## Na2TaNbO6 (space group R3)
MACE-MPA-0 (machine-learned potential) results
G_Hill: 57.72 GPa
Young's modulus (Voigt–Reuss–Hill average): 147.5 GPa
C11: 208.5 GPa
C12: 68.78 GPa
C13: 64.25 GPa
C33: 186.9 GPa

## iridium
GFN1-xTB (tight binding) results
G_Hill: 110.5 GPa
Young's modulus (Voigt–Reuss–Hill average): 282.6 GPa
C11: 352.9 GPa
C12: 142.8 GPa
C44: 114.3 GPa
Hill-averaged Poisson ratio: 0.279
measured: shear modulus 209.86 GPa, Young's modulus 517 GPa, C11 596 GPa (0 K), C12 242 GPa (single crystal, 300 K), C44 256 GPa (single crystal, 300 K), Poisson's ratio 0.26

## Al3 Co1 Cu3 (space group No. 160)
MACE-MPA-0 (machine-learned potential) results
G_Hill: 43.90 GPa
Young's modulus (Voigt–Reuss–Hill average): 116.8 GPa
C11: 168.6 GPa
C12: 83.20 GPa
C13: 71.56 GPa
C33: 251.4 GPa

## Si7 Sn1 (space group No. 38)
PBEsol results
G_Hill: 52.62 GPa
Young's modulus (Voigt–Reuss–Hill average): 130.4 GPa
Hill-averaged Poisson ratio: 0.239
hardness (Vickers, empirical estimate): 7.946 GPa
polycrystalline longitudinal elastic wave velocity vl: 7.119 km/s
shear sound speed (polycrystalline): 4.170 km/s

## CuAu-ordered GaAlN2 (space group P-4m2)
PBE results
G_Hill: 110.2 GPa
Young's modulus (Voigt–Reuss–Hill average): 275.2 GPa
structural energy difference relative to the Pmn21 form: 9.68 meV/atom
Hill-averaged Poisson ratio: 0.249
hardness (Vickers, empirical estimate): 16.64 GPa

## As7 Ga3 In4 (space group No. 160), ordered, space group R3m, 29% unlike pairs
SevenNet-l3i5 (machine-learned potential) results
G_Hill: 24.08 GPa
Young's modulus (Voigt–Reuss–Hill average): 62.45 GPa
C11: 85.07 GPa
C12: 34.45 GPa
C13: 32.31 GPa
C33: 92.83 GPa

## As2 In5 P3 (space group No. 160)
PET-OMat-S (machine-learned potential) results
G_Hill: 29.03 GPa
Young's modulus (Voigt–Reuss–Hill average): 73.70 GPa
C11: 97.89 GPa
C12: 33.88 GPa
C13: 27.58 GPa
C33: 105.3 GPa

## Br1 Cl1 Cs2 (space group No. 123)
MACE-MPA-0 (machine-learned potential) results
G_Hill: 6.30 GPa
Young's modulus (Voigt–Reuss–Hill average): 16.47 GPa
C11: 31.53 GPa
C12: 5.20 GPa
C13: 5.51 GPa
C33: 31.93 GPa